Computed values

Ag2CuSn in P21/m, (010) surface, 9.3 Å film / r2SCAN / calculated E_gap 0.00 eV
CaB2SnO6 in R-3 / PBE+D3(BJ) / calculated E_gap 4.01 eV
AuSn4, (001) film, about 10 Å thick, with In for the outermost Sn / PBE / calculated E_gap 0.00 eV
(001) lacunar spinel V4GaS8 surface in F-43m, No. 216, d_slab = 4.8 Å / r2SCAN / calculated E_gap 0.28 eV; vs experiment: bulk V4GaS8 (F-43m): band gap 0.2 eV (single crystal, 300 K, extrapolation of the optical conductivity edge)
3R-WS2 in R3m, No. 160, isolated sheet, N = 3 layers / revTPSS / calculated E_gap 1.23 eV; vs experiment: WS2 (R3m): optical gap 2.0 eV (nanostructure, 1 layer, 295 K, photoluminescence)
(100) MgTaNbO6 surface in P-42_1m, No. 113, d_slab = 7.1 Å / HSE06@PBE / calculated E_gap 4.83 eV
ordered In0.5Ga0.5Se in P3m1, No. 156 / HSE06 / calculated E_gap 1.15 eV
(0001) hexagonal Na3Sb surface in P6_3/mmc, No. 194, d_slab = 14.3 Å / HSE06@PBE / calculated E_gap 1.08 eV; vs experiment: bulk Na3Sb (α, P63/mmc): band gap 1.1 eV
La3NbO7 in Cmcm, No. 63 / PBE / calculated E_gap 2.97 eV; vs experiment: La3NbO7 (phase not stated): band gap 3.9 eV (powder)
(010) Sn2CdSeTe2 surface in P2_1/m, No. 11, d_slab = 8.8 Å / LDA / calculated E_gap 0.61 eV
ordered InP0.5As0.5 in P3m1, No. 156 / PBE0@PBE / calculated E_gap 1.40 eV
(11-20) ordered Cd0.8Zn0.2Te surface in R3m, No. 160, d_slab = 4.5 Å / PBEsol / calculated E_gap 2.04 eV; vs experiment: Cd0.8Zn0.2Te (alloy, F-43m): optical gap 1.57 eV (300 K, transmission cut-on energy, optical transmission)
(11-20) ordered AlAs0.5Sb0.5 surface in R3m, No. 160, d_slab = 18.7 Å / WC / calculated E_gap 0.44 eV
Mg2CdAg3 in P-3m1 / r2SCAN+rVV10 / calculated E_gap 0.00 eV
(0001) α-quartz SiO2 surface, d_slab = 12.7 Å / PBE / calculated E_gap 3.81 eV; vs experiment: bulk SiO2 (quartz, P3121): band gap 9.0 eV (approximate)
(11-20) Nb4C2PS surface in P-6m2, No. 187, d_slab = 5.0 Å / PBE / calculated E_gap 0.00 eV
(001) α-cristobalite-like CO2 surface in P4_12_12, No. 92, d_slab = 4.2 Å / HSE06 / calculated E_gap 7.47 eV
WSSe in R3m, No. 160, isolated sheet, N = 4 layers / r2SCAN (remark: doubtful: so small a gap may close between the k-points) / calculated E_gap 0.04 eV; vs experiment: WSSe (R3m): optical gap 1.84 eV (film, 1 layer, photoluminescence band centre)
(100) ordered MgSe0.4Te0.6 surface in C2/m, No. 12, d_slab = 4.6 Å / PBE / calculated E_gap 1.37 eV
(11-20) ordered ZnS0.5Se0.5 surface in R3m, No. 160, d_slab = 5.8 Å / PBE0@PBE / calculated E_gap 3.87 eV
(001) bcc Fe surface in Im-3m, No. 229, d_slab = 8.4 Å / AM05 / calculated E_gap 0.00 eV; vs experiment: bulk Fe (Im-3m): band gap 0 eV (a metal, no gap)
ScVAlAs in Pmn21, (100) surface, 3.7 Å film / PBEsol / calculated E_gap 0.00 eV
(100) ordered Ge0.5Si0.5O2 surface in Pmn2_1, No. 31, d_slab = 5.6 Å / PBE0@PBE / calculated E_gap 5.53 eV
GaAl2P3 in I-4m2 / HSE06@PBE / calculated E_gap 2.32 eV